[r²SCAN] TiNbO4 (space group I-4m2, No. 119), (100) slab, 3.9 Å thick: computed band gap = 0.00 eV
[r²SCAN+D3(BJ)] HfVS4 (space group C2/m, No. 12): magnetic moment = 0.17 μB/atom
[PBE] ordered Hf0.5Ti0.5Te2 (space group P-3m1, No. 164), bismuth-for-hafnium substitution, sublattice concentration 1/4 (remark: doubtful: it includes the strain energy of another functional's geometry): substitution energy = 3.25 eV
[PBEsol] Ga2AlP2As (space group Cm), (010) surface, 7.8 Å film: surface energy = 0.84 J/m2
[r²SCAN] MgO (space group Fm-3m), (110) surface, 8.9 Å film (remark: doubtful: it includes the strain energy of another functional's geometry): surface energy = 2.50 J/m2 [lab value: MgO (Fm-3m): mean surface energy = 1 J/m² (298 K)]
[r²SCAN] thorium hexaboride (space group Pm-3m, No. 221), neutral hydrogen interstitial, B-rich case, periodic cell with 28 atoms: formation energy = 1.18 eV
[PBEsol0] Pb2Ge2TeSe3 (space group Cm) (remark: doubtful: it includes the strain energy of another functional's geometry): energy of mixing from Ge4TeSe3 and Pb4TeSe3 in the R3m structure = -27.32 meV/atom
[TPSS] ordered Sr0.2Ca0.8 (space group I4/m, No. 87) (remark: doubtful: the average over energy may be far from the value at the Fermi level itself, and can even change the other way): density of states within about 0.4 eV of the Fermi level = 1.150 states/eV per atom
[PBEsol] InGaAsSb (space group P3m1, No. 156), neutral indium-on-gallium antisite defect, 36-atom supercell, referenced to the pure elements: formation energy = 0.23 eV
[PET-MAD-S 1.6 (machine-learned potential)] lutetium nickel borocarbide (space group I4/mmm, No. 139): volume = 10.4 Å³/atom
[PET-OMat-S (machine-learned potential)] HfIrSi2 (space group Pmn21): volume = 15.3 Å³/atom
[r²SCAN] ordered Si0.5Sn0.5 (space group P1, No. 1): density of states within about 0.4 eV of the Fermi level = 0.065 states/eV per atom
[HSE06@PBE] ordered WS1.75Se0.25 (space group P3m1, No. 156), neutral sulfur-on-selenium antisite defect, 48-atom supercell: computed widest gap near the Fermi level = 1.301 eV, computed gap between filled and empty levels = 1.301 eV
[PBEsol] rutile stannic oxide: volume = 12.2 Å³/atom [lab value: volume = 11.91 Å³/atom (diffraction)]
[PBE] tantalum phosphide (space group I41md, No. 109), (110) slab, 3.5 Å thick: work function = 4.24 eV
[r²SCAN+SOC] CaPtGa (space group Pnma), (010) surface, 6.6 Å film: work function = 3.33 eV
[WC] WNb3 (space group Pmmm, No. 47), rhenium-for-niobium substitution (site 2 of 3), biaxial ε∥ = -0.8% in (100) ({110} in cubic indices), 1/24 substitution: density of states within about 0.4 eV of the Fermi level = 0.885 states/eV per atom
[PBEsol] ordered Zr0.5Hf0.5Si (space group P21/m, No. 11), indium-for-silicon substitution (next to 3 Hf, 2 Si and 4 Zr), sublattice concentration 1/16: density of states within about 0.4 eV of the Fermi level = 0.312 states/eV per atom
[PBE] PdTeSe (space group P3m1, No. 156): density of states within about 0.4 eV of the Fermi level = 0.446 states/eV per atom
[RPBE] ordered CdSe0.5Te0.5 (space group P3m1, No. 156), (11-20) slab, 4.5 Å thick: electron affinity = 3.44 eV
[PET-OMat-S (machine-learned potential)] scheelite-type lutetium orthovanadate (space group I41/a, No. 88): volume = 11.6 Å³/atom [lab value: LuVO4 (I41/amd): volume = 12.80 Å³/atom (298 K, diffraction)]
[r²SCAN] PdCoIr2Si8 (space group Cmmm), Pt substituting for Ir, 1 in 4: substitution energy = 0.12 eV
[r²SCAN+D3(BJ)-ATM] ZrTa2C3 (space group P21/m, No. 11), (100) slab, 11.1 Å thick (remark: doubtful: it includes the strain energy of another functional's geometry): surface energy = 3.58 J/m2
[rev-vdW-DF2] AgP2VSe6 (space group C2, No. 5), 2D sheet, 2-layer slab: largest spin moment on one atom = 1.827 μB